Calculated properties

| Crystal | Symmetry | Case | measured | Functional | Calculated VBM–CBM gap [eV] |
|---|---|---|---|---|---|
| Cd4S3Se | Pmm2 | -0.8% biaxial strain parallel to (001) | - | PBEsol0 | 2.2 |
| Sr2HfPbO6 | Pmm2 | - | - | PBE0 | 2.7 |
| InAlN2 | I-42d | - | Al0.5In0.5N (alloy, wurtzite, P63mc): optical gap = 2.56 eV (film, sputtered on sapphire, degenerate n-type 10^20-10^21 cm-3, Burstein-Moss shifted) | HSE06@PBE | 2.5 |
| MgZn3O4 | P3m1 | - | MgZn3O4 (alloy, P63mc): band gap = 3.83 eV (film, optical absorption) | PBEsol | 1.0 |